Crystal; Space group; Case; Theory; Remark; Result; measured
vanadium iron aluminum silicide VFe4AlSi2; No. 166; -; LDA; -; calculated smallest valence-to-conduction band gap at the same k-point 0.315 eV; -
Sb4SSe3Te2; R3m; -; r²SCAN+D4; -; calculated bandgap energy 0.47 eV; -
beryllium cadmium zinc sulfide BeCd2ZnS4; No. 160; -1.2% axial strain in the [11-20] direction; PET-OMAD-S+D3(BJ) (machine-learned potential); -; average volume per atom 19.9 Å^3/atom; -
HfMoSi2C4; No. 156; -; r²SCAN-L; -; electronic density of states near the Fermi level (within about 0.2 eV) 0.300 states/eV per atom; -
scandium yttrium nitride Sc2YN3; No. 11; -; PET-OMAD-S (machine-learned potential); -; bulk modulus B 186 GPa; -
Ge5SSe3Te; No. 160; -; r²SCAN+SOC; doubtful: it includes the strain energy of another functional's geometry; E_form -0.13 eV atom⁻¹; -
niobium mercury iodide NbHgI4; No. 12; -; PET-OMAD-S (machine-learned potential); doubtful: it includes the strain energy of another functional's geometry; E_form -0.47 eV atom⁻¹; -
BeHg3S4; I-42m; -; WC; -; electron effective mass m* 0.06 m₀; -
yttrium cobalt nickel boride YCo2NiB; No. 123; -; HISS; -; calculated bandgap energy 0.00 eV; -
intermetallic BaLaZn2Sn2; No. 164; -; HSE06; -; bulk modulus B 48 GPa; -
K2MgGeS4; No. 121; -; PET-MAD-S 1.6 (machine-learned potential); -; average volume per atom 23.9 Å^3/atom; -
cobalt boride CoB; No. 63; -; HISS; -; average volume per atom 7.4 Å^3/atom; CoB (Pnma): volume = 7.86 Å³/atom (diffraction)
Rh; P63/mmc; -2% biaxial strain in the (0001) plane; HSE06; -; calculated bandgap energy 0.00 eV; unstrained Rh (Fm-3m): band gap = 0 eV (a metal, no gap)
indium gallium zinc oxide InGaZnO4; No. 160; -4.5% axial strain in the [11-20] direction; r²SCAN; -; "lattice parameter a 3.322 Å; lattice constant c 26.06 Å; mass per unit volume 6.496 g/cm^3; mean NN distance 1.971 Å; minimum first-shell coordination distance d_min of O 1.882 Å; longest O bond length in the first coordination shell 2.214 Å"; InGaZnO4 (R-3m): density = 6.1 g/cm³ (single crystal, epitaxial film, X-ray reflectivity)
BaSrAgBi; F-43m; +3% biaxial strain in the (111) plane; HSE06; -; lowest optical phonon frequency at Γ (imaginary shown as negative) 44.80 1/cm; -
Na2HgSiS3Se; Cm; -; r²SCAN+D3(BJ)-ATM; -; average volume per atom 22.9 Å^3/atom; -